AuGa [Pnma], (001)-oriented surface, 6.3 Å film | PBEsol+D3 (remark: doubtful) | density of states within about 0.2 eV of the Fermi level: 0.395 states/eV per atom
WMo2S4Se2, isolated sheet | rSCAN | electron affinity: 4.0 eV
tetragonal zirconia | PBEsol | computed band gap: 4.0 eV; vs measured: band gap 5.8 eV (tetragonal)
dibarium nitride (Ba2N) [R-3m], (11-20)-oriented surface, 9.8 Å film | LDA | work function: 0.7 eV
hexagonal Laves phase TaFe2, substitutional Sn impurity at the Ta site (Sn_Ta), 1 in 12 | PBE | density of states within about 0.4 eV of the Fermi level: 1.215 states/eV per atom | spin polarisation near the Fermi level: -10.81 % | largest spin moment on one atom: 1.502 μB
VSnS2Se2 [Pm] | PBE+D3(BJ) | volume: 21 Å³ per atom
In5PAs4 [R3m], substitutional Ge impurity at the As site (Ge_As) (site 1 of 4), 6.25% Ge | r²SCAN (remark: doubtful: the moment doesn't fit the electron count, so bands are partly filled on this k-mesh) | net spin moment of the cell: 0.554 μB | largest spin moment on one atom: 0.097 μB
CoNi2Al3 [P-3m1], (10-10)-oriented surface, 3.5 Å film | r²SCAN | work function: 4.2 eV
Sb4Se5S, isolated sheet | MACE-MPA-0 (machine-learned potential) | energy of mixing from Sb2Se3 and Sb2S3 as such sheets: 0.930 meV/atom
RuNi2Si6 [Immm], (001)-oriented surface, 17.4 Å film | PET-MAD-S 1.6 (machine-learned potential) | surface energy: 1.7 J/m²
Y3Sc3FeP2 [Amm2] | r²SCAN | density: 4.533 g/cm³ | mean distance to the nearest neighbour: 2.764 Å | lattice constant a: 3.957 Å | lattice constant b: 12.85 Å | lattice constant c: 7.483 Å | mean distance from P to its 9 nearest neighbours: 2.960 Å
Y2Ni8GaAl [Cmmm] | PBE | density of states within about 0.4 eV of the Fermi level: 0.654 states/eV per atom
W3MoS8 [P-6m2] | PBEsol | computed widest gap near the Fermi level: 0.766 eV | computed gap between filled and empty levels: 0.766 eV; vs measured: Mo0.25W0.75S2 (alloy, P63/mmc): optical gap 1.9 eV (1 layer, reflectance contrast at room temperature)
SrCu2Sb2 [P4/nmm], (100)-oriented surface, 11.5 Å film | r²SCAN | work function: 4.0 eV
Na2HF [P4/mmm], (110)-oriented surface, 4.7 Å film | PBEsol | ionization energy: 4.6 eV
Na2PS3 [C2/m], (110)-oriented surface, 11.1 Å film | HSE06@PBE | ionization energy: 5.7 eV